DFT results

Sr$_{3}$Al$_{2}$O$_{6}$ (tristrontium aluminate) (No. 4), (001) facet | r2SCAN+rVV10 (remark: about 1.4 eV more on a face of like energy) | ionization potential (semilocal DFT): 4.01 eV | electron affinity at the semilocal level: 0.54 eV
Th$_{3}$AsN$_{3}$ (No. 148) | r2SCAN+rVV10 | ΔE$_{f}$: -1.83 eV per atom
C15 ScAl2 (Fd-3m), (331) surface | r2SCAN+rVV10 | electron work function: 3.75 eV
Nb$_{4}$Pb$_{3}$O$_{13}$ (No. 160) | r²SCAN | average volume per atom: 15.0 Å³/atom
W$_{7}$RuS$_{16}$ (No. 38) | rev-vdW-DF2 | ΔE$_{f}$: -0.78 eV per atom
WTl$_{6}$O$_{12}$ (No. 148) | r²SCAN | crystallographic density D$_{x}$: 10.27 g/cm^3 | energy relative to the most stable decomposition products: -3 meV/atom | cohesive energy of the solid: 3.98 eV per atom
ordered Cu$_{2}$Cd$_{0.5}$Zn$_{0.5}$SiS$_{4}$ (No. 111) | derived from a search for surface states (r2SCAN) | fraction of the bulk semilocal band gap retained at the surface: 100 %
CuSr$_{2}$F$_{6}$ (No. 64) | r2SCAN+rVV10 | average volume per atom: 13.1 Å³/atom; vs observed: volume 14.88 Å³/atom (diffraction)